We ran r2SCAN on GdPd2In (Fm-3m) ((001)-plane biaxial strain: +2%, cell clamped out of plane) and found that its density of states within about 0.2 eV of the Fermi level is 0.543 states/eV per atom, its mean Fermi velocity is 6.568 10⁵ m/s, its spin polarisation near the Fermi level is 1.68 %, its largest spin moment on one atom is 7.123 μB, its energy relative to the unstrained cell is 10.77 meV/atom and its mean in-plane stress, positive in tension is 4.223 GPa.

When ordered Mg0.5Hg0.5Te (Pmn21) (under 1 GPa pressure) is calculated with HSE06, the volume is 34 Å³ per atom.

When WC-type hafnium monosulfide is calculated with PET-OMat-S (machine-learned potential), the volume is 17 Å³ per atom.

When iron monosilicide (Pm-3m) (under 12 GPa pressure) is calculated with PBEsol (remark: without LO-TO splitting), the highest zone-center phonon frequency is 367 cm⁻¹. Experiment gives FeSi (cubic B20, P213) at ambient pressure a highest zone-centre phonon of 454 cm⁻¹ (single crystal, 4 K, far-infrared reflectivity).

When MgPdAgIn (F-43m) is calculated with SCAN, the density of states within about 0.2 eV of the Fermi level is 0.280 states/eV per atom and the mean Fermi velocity is 12.46 10⁵ m/s.

When CuAu-ordered Ga0.5Al0.5N is calculated with MS2, the calculated smallest direct gap is 3.080 eV.

We ran PET-OMat-S+D3(BJ) (machine-learned potential) on In2Ga4As3Sb3 (P3m1) and found that its volume is 28 Å³ per atom.

We ran r2SCAN+SOC on Mn3Pt (Pm-3m) and found that its density of states within about 0.2 eV of the Fermi level is 1.107 states/eV per atom, its largest spin moment on one atom is 3.074 μB and its largest orbital moment on one atom, in size is 0.058 μB. As measured, it has an ordered moment of 3 μB (for Mn, give or take 0.3, at 77 K, by neutron diffraction, on a powder).

We ran LDA on ZrSn2S3Se3 (P3m1) and found that its volume is 23 Å³ per atom.

We ran HSE06 on Ga7As4Sb3 (R3m) (under 8 GPa pressure) and found that its calculated smallest direct gap is 0.616 eV.

When MgLu2GeO6 (R3) ((0001)-plane biaxial strain: +2.4%, cell clamped out of plane) is calculated with r2SCAN (remark: without LO-TO splitting), the highest zone-center phonon frequency is 639 cm⁻¹.

We ran r2SCAN on Ga2S2Se (Imm2) and found that its lattice constant a is 3.701 Å, its lattice constant b is 11.45 Å, its lattice constant c is 5.400 Å, its density is 4.102 g/cm³ and its mean distance to the nearest neighbour is 2.327 Å.

We ran r2SCAN on cubic cadmium selenide (F-43m) (uniaxial strain ε = -2.4% along [111]) and found that its lattice constant a is 6.121 Å, its density is 5.548 g/cm³, its mean distance to the nearest neighbour is 2.643 Å, its shortest distance from Se to its first shell of neighbours is 2.643 Å, its longest distance from Se to its first shell of neighbours is 2.653 Å and its mean transverse strain is 0.754 %. Experiment gives unstrained CdSe (sphalerite, F-43m) a = 6.05 Å (298 K). Experiment gives unstrained CdSe (zincblende, F-43m) a density of 5.74 g/cm³ (300 K).

We ran PBEsol on ordered Mo0.5W1.5O3 (R3) and found that its shear modulus (Hill average) is 184.1 GPa, its Young's modulus (Hill average) is 461.4 GPa, its highest zone-centre vibration of the computed cell is 726.9 cm⁻¹, its energy of mixing from Mo2O3 and W2O3 in the R-3c structure is -6.676 meV/atom, its Poisson's ratio (Hill average) is 0.253 and its longitudinal speed of sound in a polycrystal is 6.858 km/s.

When TaSnSSe3 (P3m1) (shear strain of +1.5% between the [11-20] and [1-100] directions) is calculated with rVV10, the lowest optical phonon at the zone centre (negative if imaginary) is 22.30 cm⁻¹.

When NbV2C (Cmcm) is calculated with HISS+SOC, the calculated band gap is 0.0 eV.

When chalcopyrite lithium indium selenide is calculated with PBEsol, the formation energy is -0.8 eV per atom.

We ran LDA on PdGeS2Se (C2/m) and found that its mean electron effective mass is 0.36 electron masses.

We ran r2SCAN on MgPd5 (Cmmm) (+2.4% biaxial strain in the (001) plane, other dimensions held) and found that its mean distance to the nearest neighbour is 2.792 Å, its shortest distance from Pd to its first shell of neighbours is 2.792 Å and its longest distance from Pd to its first shell of neighbours is 2.835 Å.

When TaMoS3Te (P3m1) ((0001) plane strained biaxially by -2%) is calculated with r2SCAN+D3(BJ) (remark: doubtful: two programs disagree under rVV10), the net magnetic moment is 0.1 μB per atom.

We ran MS-B86bl on ZrRu2Si (Fm-3m) (on the lattice of TiRu2Si) and found that its calculated smallest direct gap is 0.638 eV.

When Fe3Co4Ga (P4/mmm) is calculated with r2SCAN, the density of states within about 0.2 eV of the Fermi level is 0.173 states/eV per atom, the spin polarisation near the Fermi level is 72.09 % and the largest spin moment on one atom is 3.079 μB.

When Mg2AsPSe6 (R3) is calculated with r2SCAN+rVV10, the hole mass (harmonic mean over directions) is 0.908 m_e and the energy of mixing from MgPSe3 and MgAsSe3 in the R-3 structure is 3.710 meV/atom.

We ran PBEsol on In3Al3Sb2As4 (P3m1) ((11-20) plane strained biaxially by -1%) (remark: doubtful: the gap is so narrow that the bands may be crossed or inverted) and found that its calculated band gap is 0.1 eV.